At the PET-MAD-S 1.6 (machine-learned potential) level, Pt6InAs (P4/mmm, No. 123) shows a lowest zone-centre optic mode frequency (negative when imaginary) of -123.8 cm-1.

According to PET-OMat-S (machine-learned potential), LaPt2GeSn (Pmm2, No. 25) (under uniaxial strain of -1.5% in the [001] direction) has a mean atomic volume of 21.6 Å³/atom.

At the r²SCAN level, Ga3AlAs3Sb (Cm) (-0.8% uniaxial strain along [001]) shows a mean atomic volume of 24.2 Å³/atom.

According to LDA, HZO (HfZrO4) (P-4m2, No. 115) has an a of 3.545 Å, a cell parameter along the c axis of 5.095 Å, a ρ of 8.655 g/cm3, an average nearest-neighbour interatomic distance of 2.063 Å, a shortest center-to-vertex distance in the Hf coordination polyhedron of 2.057 Å and a longest Hf–neighbour distance in the first coordination sphere of 2.309 Å.

According to rSCAN, cubic perovskite strontium cobaltite (Pm-3m, No. 221) has a total magnetic moment per atom of 0.53 μB/atom. Experiment gives SrCoO3 (Pm-3m) a saturation moment per atom of 0.5 μB (cubic perovskite).

According to GGA-PBEsol, GaAlSb2 (P3m1, No. 156) has an a of 4.340 Å, a cell parameter along the c axis of 21.23 Å, a ρ of 4.896 g/cm3, an average nearest-neighbour interatomic distance of 2.652 Å, a shortest center-to-vertex distance in the Ga coordination polyhedron of 2.642 Å and a longest Ga–neighbour distance in the first coordination sphere of 2.654 Å.

At the r²SCAN level, MgCdZn2Te4 (Cm, No. 8) shows a shortest center-to-vertex distance in the Zn coordination polyhedron of 2.648 Å and a longest Zn–neighbour distance in the first coordination sphere of 2.675 Å.

According to PET-OMAD-S (machine-learned potential), B2 ScRu (+3% biaxial strain parallel to (111)) (remark: without LO-TO splitting) has a highest phonon wavenumber at q = 0 (without LO–TO splitting) of 224 cm-1.